Calculated properties

Experiment gives AgGaGeS4 (orthorhombic, Fdd2) a density of 3.9726 g/cm³ (X-ray density). Within DFT-r2SCAN, AgGaGeS4 (I-4) (no spin) is found to have a density of 3.95 g/cm³ and a cohesive energy of 3.59 eV/atom.
Within DFT-r2SCAN, the (11-20) surface of HfPdAs (P-62m) is found to have a surface energy of 1.19 J/m2.
Within the RPA on formation and cohesion (on r²SCAN's orbitals), BaSn3S4 (R-3m) is found to have a cohesive energy by the RPA of 3.72 eV per atom.
Within DFT-r2SCAN, the (122) Rh13Ni3 surface (Amm2, No. 38) is found to have a surface energy of 2.39 J/m2.
Within DFT-r2SCAN, Dy4CoAl (F-43m) is found to have a shear modulus of 31 GPa and a Young's modulus of 79 GPa.
Fe4MnGe3 (Pm, No. 6) was studied in DFT-r2SCAN, where its largest atomic moment equals 3.53 μB, its magnetisation equals 0.00 T, its size of the spin polarisation at Fermi level equals 0.00 % and its lead of parallel spins over the best other order equals -9 meV per magnetic atom.
Within r²SCAN+DMFT at 600 K with a fixed double counting, paramagnetic, Ni2Mg4La (I4/mmm, No. 139) (double counting: fixed, bands: r2scan, kelvin: 600) is found to have a paramagnet's gap by DMFT of 0.0 eV, a mass enhancement by DMFT of 1.21, an electronic heat capacity coefficient γ by DMFT, per formula unit of 15.8 mJ/(mol K²), a paramagnet's largest lasting local moment along one axis by DMFT of 0.10 μB and a largest instantaneous local moment along one axis by DMFT of 0.94 μB.
Within r²SCAN+rVV10, SiAs4S8 (F-43m, No. 216) is found to have a net moment of 0.00 μB/atom.
Experimentally, ZnGa2Te4 (I-4) has a band gap of 1.35 eV (defect chalcopyrite, 298 K, structure uncertain). Within G0W0 with spin-orbit coupling, defect chalcopyrite ZnGa2Te4 (I-4) is found to have a theoretical band gap of 1.81 eV.
Within PBEsol with ACBN0's U's, MnC4H2N8·6H2O (P-1, No. 2) is found to have a mean U of the most electronegative anion's p shell by ACBN0 of 4.1 eV.
Within DFT-r2SCAN, Hf6ON (R-3, No. 148) is found to have a shear modulus of 89 GPa and a Young's modulus of 225 GPa.
Measurements on ErRbS2 (R-3m) find a volume of 26.67 Å³/atom (293 K, diffraction). Within r²SCAN+rVV10, ErRbS2 (R-3m, No. 166) is found to have a volume of 26.3 Å³/atom.
Tl2Ag2GeTe4 (P2/c) was studied in vdW-DF-cx, where its density equals 7.56 g/cm³, its energy above competing phases equals 44 meV/atom and its states at Fermi level equals 0.14 per eV per atom.
the (110) skutterudite CoAs3 surface (spin polarization neglected) was studied in r²SCAN+rVV10, where its surface energy equals 1.52 J/m2.
The (100) surface of YCu4Al (Cmmm) was studied in DFT-r2SCAN, where its surface energy equals 1.62 J/m2.
Cu2MgLa (P6_3/mmc, No. 194) was studied in DFT-r2SCAN, where its shear modulus equals 24 GPa and its Young's modulus equals 62 GPa.